Calculated properties

Mg2InTaO6 (R3), temperature: 300, mass of: Mg, mass: 137.3 by Boltzmann equation in the hybrid HSE06, with Mg's mass set to 137.3 -> off-diagonal share of the phonon thermal conductivity at 300 K in an HSE06 BTE calculation with the mass of one atomic species changed 4.52 %, four-phonon scattering fraction for heat-carrying phonons at 300 K (BTE, HSE06, one element's mass changed) 5.8 %, 50% heat accumulation mean free path Λ50 at 300 K from the Boltzmann transport equation (HSE06, mass substitution on one element) 77.6 nm, a-axis lattice thermal conductivity at 300 K (BTE, HSE06, atomic mass of one element modified) 7.48 W/mK, b-axis lattice thermal conductivity κ_lat at 300 K with mass substitution on one element (HSE06, phonon BTE) 7.48 W/mK, κ_lat,c (300 K, BTE, HSE06, mass substitution on one element) 8.16 W/mK
Ca2GeO4 (Pnma) by r2SCAN0 -> theoretical minimum vertical gap between the valence and conduction bands 6.72 eV, mass per unit volume 3.60 g cm⁻³, formation energy with respect to competing phases -37 meV/atom [experimental value: density = 3.53 g/cm³ (γ, olivine type)]
SrIn2O4 (Pnma) by Boltzmann equation in r2SCAN -> wave-like tunneling fraction of the lattice thermal conductivity at 300 K from the Boltzmann transport equation with r2SCAN 6.05 %, lattice thermal conductivity anisotropy κ_max/κ_min at 300 K (r2SCAN) 2.02, lowest directional κL at 300 K (r2SCAN) 5.20 W/mK, mean phonon Γ/ω (r2SCAN, 300 K) 2.1 %, directionally averaged lattice thermal conductivity κL at 300 K from the r2SCAN phonon BTE 7.11 W/mK
Ba3Sn2P4 (P21/c) by strained cells' levels (r2SCAN, without spin-orbit coupling) -> deformation potential E_def of the valence band 1.6 eV
Mg3ZnO4 (Pm-3m) by r2SCAN -> mass per unit volume 4.46 g cm⁻³, formation energy with respect to competing phases 22 meV/atom, cohesion energy 4.86 eV per atom
NbMo3 (Fm-3m) by r2SCAN+rVV10 -> transport spin polarization (negative if minority spins dominate) 0.00 %, r.m.s. velocity on the Fermi surface 7.99 10⁵ m/s, lowest plasma frequency ωp along any direction 7.61 eV, bulk resistivity times mean free path, ρ0λ 7.3 10⁻¹⁶ Ω m², (ρλ)_min (best transport axis) 7.3 10⁻¹⁶ Ω m², resistivity–mean free path product along the least favorable axis 7.3 10⁻¹⁶ Ω m²
LiInS2 (Pna2_1) by phonons at Γ and the response to a field (r2SCAN) -> total (electronic + ionic) dielectric constant passed to AMSET 7.5, effective polar optical phonon energy 41 meV
Fe5B2 (C2/c), gap: HSE06, wavelength: 365, period: 100, width: 30, height: 150 by Meep, on r2SCAN+rVV10 -> 365 nm extinction ratio as a wire-grid polarizer 28.3 dB, pass-axis transmittance of the wire grid at 365 nm 66 %
(0 1 0)-oriented InAsTe3 surface (P2_1/c) by r2SCAN -> γ_surf 0.08 J/m²
SnF4 (I4/mmm) by optB86b-vdW -> mass per unit volume 4.83 g cm⁻³, formation energy with respect to competing phases -449 meV/atom [experimental value: density = 4.78 g/cm³ (tetragonal)]
NaCu4As2 (R-3m) by r2SCAN+rVV10 -> shear modulus 23 GPa, Young's modulus of elasticity 63 GPa
Sc2NiPt (Fm-3m) by r2SCAN -> E_f -0.91 eV per atom
(1 0 1)-oriented Ag2HgGeTe3S surface (P1) by r2SCAN (remark: may be polar) -> γ_surf 0.29 J/m²
RbAgHfTe3 (P2_1/m) by r2SCAN, on the structure from r2SCANh -> high-frequency dielectric constant calculated with r2SCAN 8.14
YBe2B4O8(BO3) (Pna21) by r2SCAN -> shear modulus 61 GPa, Young's modulus of elasticity 155 GPa
rock-salt LaSe by linear response in r2SCAN -> λe-ph 0.46 [experimental value: electron–phonon coupling constant = 0.42 (by McMillan's formula, quoted in Table S2 with specific-heat data)]
ZnBe2Te3 (Cc), temperature: 300, mass of: Be, mass: 27.0 by Boltzmann equation in r2SCAN, with Be's mass set to 27 -> κl,avg (300 K, BTE, r2SCAN, mass of one element modified) 17.00 W/mK, r2SCAN Boltzmann-transport lattice thermal conductivity κl along the best-conducting direction at 300 K after mass substitution on one element 17.96 W/mK, lowest directional κL at 300 K (r2SCAN, phonon BTE, mass of one element altered) 15.84 W/mK, lattice thermal conductivity anisotropy κ_max/κ_min at 300 K with one element's mass changed (BTE, r2SCAN) 1.13, κ_lat (avg., isotopically pure, 300 K, r2SCAN-BTE, mass of one element modified) 18.12 W/mK, average phonon linewidth-to-frequency ratio at 300 K from the r2SCAN Boltzmann transport equation with the mass of one element modified 0.56 %
SnO2 (Fdd2) by HSE06 -> theoretical minimum vertical gap between the valence and conduction bands 3.79 eV [experimental value: SnO2 (P42/mnm): band gap = 3.6 eV (n-type)]
ZrGeO4 (I4_1/a) by HSE06 -> theoretical minimum vertical gap between the valence and conduction bands 5.93 eV
SmFeAl4 (Pmma) by r2SCAN (remark: 4f moments left out) -> total magnetic moment per atom 0.00 Bohr magnetons per atom
Cd5Te4Se (I-4) by r2SCAN+rVV10, without spin-orbit coupling, averaged at 300 K, over all directions -> ⟨mh*⟩ 0.64 mₑ
Ti3CAs (Cmcm) by r2SCAN -> E_f -1.03 eV per atom
Y2ZrN3 (P-3m1) by r2SCAN -> bulk modulus B0 200 GPa
TiTa2Nb2 (C2/m) by anisotropic Eliashberg theory in PBEsol, with spin-orbit coupling -> superconducting transition temperature from anisotropic Eliashberg theory including spin-orbit coupling 17.4 K
(1 0 1)-oriented Al5As3S3 surface (Cm) by r2SCAN -> γ_surf 0.76 J/m²
MgNi3B (Pm-3m) by PBEsol -> bulk modulus B0 167 GPa
Y3Ni2Ge3 (Cmcm) by r2SCAN -> E_f -0.88 eV per atom
Sb2OTe2 (P4/nmm) by HSE06+D3 -> V/N 24.6 Å^3/atom
Cs2GeSe3 (C2/m) by r2SCAN+rVV10 -> V/N 37.0 Å^3/atom
SiSeS (Ima2) by r2SCAN+rVV10 -> V/N 26.4 Å^3/atom
Cu2CdSiSeS3 (Cm) by HSE06 -> theoretical minimum vertical gap between the valence and conduction bands 2.09 eV
(1 1 2)-oriented Fe2NiB surface (I-4) by r2SCAN -> γ_surf 2.52 J/m²